First-principles data

| formula | space group | case | functional | remark | result | expt. |
|---|---|---|---|---|---|---|
| Zr2W2N3 | C2/m | -1.6% axial strain in the [100] direction | HISS | - | computed E_gap 0.00 eV | - |
| LuNbCo4 | F-43m | - | r2SCAN | - | ΔHf 0.01 eV atom⁻¹ | - |
| InAl4BN6 | Cm | - | r2SCAN | - | atomic volume 10.5 Å3/atom | - |
| Sc10Sb3P5Te2 | Amm2 | - | r2SCAN | - | DOS near EF (about ±0.4 eV) 0.254 states/eV per atom | - |
| MnTe | P63/mmc | - | PBEsol | not the ground state | computed E_gap 0.00 eV | band gap 1.3 eV (roughly, an indirect gap, at liquid-helium temperature, on a bulk sample) |
| ordered Sn0.6Ge0.4 | Imm2 | -1% axial strain in the [001] direction | r2SCAN | - | length of lattice vector a 4.406 Å; b 22.11 Å; unit cell dimension c 6.126 Å; mass density 5.580 g/cm^3; average distance from each atom to its closest neighbor 2.622 Å; shortest Sn nearest-neighbour distance 2.652 Å | - |
| Ag4IrCu3 | C2/m | - | r2SCAN | - | mass density 11.38 g/cm^3; average distance from each atom to its closest neighbor 2.710 Å; length of lattice vector a 9.282 Å; b 5.601 Å; unit cell dimension c 5.546 Å; lattice angle β of the conventional cell 124.5 ° | - |
| CsTlIn2ICl3 | Pm | - | PBEsol | - | atomic volume 36.2 Å3/atom | - |
| KAl2TaO6 | R-3 | - | HSE06 | - | computed E_gap 5.85 eV | - |
| ZnNiPd6 | P4/mmm | - | MACE-MPA-0 (machine-learned potential) | - | stiffness matrix element C44 79.99 GPa; VRH Poisson's ratio 0.346; longitudinal wave velocity of the polycrystalline aggregate 4.530 km/s; S-wave velocity of the polycrystalline material 2.197 km/s; elastic-constant Debye temperature TD 299.8 K | - |
| CGeSi3 | C2/m | under 4 GPa | r2SCAN | - | computed E_gap 0.00 eV | - |
| YIrFeB2 | I-4m2 | - | MVS | - | DOS near EF (about ±0.2 eV) 0.355 states/eV per atom | - |
| ZrTiFe2Ir2Al2 | P-4m2 | - | r2SCAN | - | length of lattice vector a 4.285 Å; unit cell dimension c 6.086 Å; mass density 10.24 g/cm^3; average distance from each atom to its closest neighbor 2.610 Å | - |
| Ba5Bi4 | Cmce | under 0.5 GPa | CHGNet 0.3.0 (machine-learned potential) | - | atomic volume 44.2 Å3/atom | - |
| CO2 | Cmce | - | LDA | - | lowest zone-center optical phonon frequency (negative if imaginary) 90.88 cm-1 | - |
| Ba5Mg | P4/mmm | - | HSE06 | - | atomic volume 59.7 Å3/atom | - |